DFT results

At the RPA@r2SCAN level, GeLaRu$_2$Si in I4mm, no. 107 (remark: doubtful: it includes the strain energy of another functional's geometry) shows a formation enthalpy of -0.75 eV atom⁻¹.
According to GGA-PBEsol, Cu3VSe4 in P-43m (started as Cmm2) has a volume of 21.1 Å3/atom.
According to GGA-PBEsol, MgS$_3$Y$_2$ in P$\bar{3}$m1, no. 164 has a formation enthalpy of -1.91 eV atom⁻¹.
According to r²SCAN, BiNaO$_6$Ti$_2$ in P4mm, no. 99 has a calculated bandgap energy of 2.83 eV. Measurements on Bi0.5Na0.5TiO3 (rhombohedral perovskite, R3c) find a band gap of 3.07 eV (powder, UV-vis absorption).
According to MACE-MPA-0 (machine-learned potential), Fe$_2$GeMn$_4$Si in P$\bar{4}$m2, no. 115 has a lowest zone-center optical phonon frequency (negative if imaginary) of 79.38 cm^-1.
At the GGA-PBEsol level, Ge$_3$Hf$_3$NiPt$_2$ in P3m1, no. 156 shows a conduction-band effective mass of 0.99 m_0.
At the r²SCAN level, AlAsB$_6$Sb$_6$ in R3m, no. 160 (at 2 GPa) shows a lattice constant a of 3.706 Å, a lattice constant c of 65.31 Å, a mass density of 5.754 g/cc, an average nearest-neighbour interatomic distance of 2.252 Å and an average distance from the B site to its 4 nearest neighbors of 2.254 Å.
According to GGA-PBEsol, Ag$_2$HgS$_3$SeSn in Pm, no. 6 has a volume of 25.1 Å3/atom.
At the r²SCAN level, AgAlS$_2$ in R3m, no. 160 shows an onset of the high-absorption region (α ≥ 10/μm) of 3.203 eV, a reflectivity at 589 nm of 23.21 %, a refractive index n (λ = 589 nm) of 2.860, an optical constant k at λ = 589 nm of 0.002, a refractive index n (λ = 193 nm) of 2.817 and an optical constant k at λ = 193 nm of 1.855. In the lab, AgAlS2 (chalcopyrite, I-42d) shows a refractive index of 2.3.
According to GGA-PBEsol, AgCuHgSe$_4$Sn in Aem2, no. 39 has a volume of 25.9 Å3/atom.
According to HSE06, Fe$_3$Mn in Pmma, no. 51 (remark: doubtful: it includes the strain energy of another functional's geometry) has a ΔE relative to the Fm$\bar{3}$m configuration of -4.571 meV atom⁻¹.
At the PBEsol+DMFT level, Co in P4$_1$32, no. 213 shows a max. long-lived d moment (PM state) of 0.816 Bohr magnetons, a largest instantaneous d-electron local moment of 1.633 Bohr magnetons and a QP mass enhancement of 2.164.
At the MS0 level, CuMo$_8$ in I4/mmm, no. 139 (+1.5% uniaxial strain along [110]) shows a volume of 15.3 Å3/atom.
According to r2SCAN+rVV10, PtSe$_3$TeZr in Pm, no. 6 (+1.5% uniaxial strain along [001]) has a d$_{max}$ from Pt to its first coordination shell of 2.707 Å and a mean transverse normal strain of -0.433 %.
According to HSE06, Al$_4$CuPt$_3$ in Pmmm, no. 47 (remark: doubtful: it includes the strain energy of another functional's geometry) has a formation enthalpy of -0.92 eV atom⁻¹.
According to PET-OMat-S (machine-learned potential), ScPd5Ge2 in Immm (remark: without LO-TO splitting) has an ω$_{max}$(Γ) of 270 cm^-1.